Calculated properties

We ran HSE06+D3 on ordered MoS0.5Se1.5 [Pmm2, No. 25] and found that its computed E_gap is 1.38 eV.

We ran HSE06+D3(BJ) on MoVS2Se2 [P-6m2, No. 187] and found that its computed E_gap is 0.00 eV.

We ran GGA-PBEsol on Zr2SiC [P6_3/mmc, No. 194] (-0.5% (0001) biaxial strain) and found that its computed E_gap is 0.00 eV.

When CdSnSTe [Cm, No. 8] is calculated with GGA-PBEsol, the computed E_gap is 0.00 eV.

We ran PBEsol+DMFT on SrTiIrAl [F-43m] and found that its computed E_gap is 0.32 eV.

When Sb2AuTe4 [P3m1] is calculated with LDA, the computed E_gap is 0.00 eV.

When NbRhPtPd [P4mm, No. 99] is calculated with HSE, the computed E_gap is 0.00 eV.

We ran WC on BaSrTi2O6 [P4/mmm, No. 123] and found that its computed E_gap is 1.80 eV. When Ba0.5Sr0.5TiO3 (alloy, Pm-3m) is measured, the optical gap is 3.96 eV (film).

When Sr4N2FBr [R-3m, No. 166] is calculated with TASK, the computed E_gap is 3.19 eV.

When C14H18Au2Cl4N2 [C2/m] (+1.5% biaxial strain in the (001) plane) is calculated with r2SCAN+D3(BJ), the computed E_gap is 1.60 eV.

When Co2B [I4/mcm, No. 140] (uniaxial strain ∥ [110]: +1%, transverse dimensions constant) is calculated with HSE12s (remark: doubtful: it relaxed to a cell whose proportions differ from the given one's by over 8%), the computed E_gap is 0.00 eV. Experiment gives unstrained Co2B (I4/mcm) a band gap of 0 eV (a metal, no gap).

When NbO [Pm-3m, No. 221] (+6.75% [001]/[110] shear strain) is calculated with N12-SX, the computed E_gap is 0.00 eV. Measurements on unstrained NbO (Pm-3m) find a band gap of 0 eV (a metal, no gap).

We ran HSE06+D3 on C4H4O2 [P2_1, No. 4] (external pressure of 0.5 GPa) and found that its computed E_gap is 4.99 eV.

We ran GW (G0W0@HSE06) on CsBiCl6 [R-3m, No. 166] and found that its computed E_gap is 3.53 eV.

When Cd3MnS3Se [Amm2, No. 38] (+2% (001) biaxial strain) is calculated with PBEsol+DMFT, the computed E_gap is 1.71 eV.

We ran r2SCAN0 on CdO [P6_3mc, No. 186] (external pressure of 4 GPa) and found that its computed E_gap is 1.88 eV. In experiments on CdO (Fm-3m) at ambient pressure, the optical gap is 2.5 eV.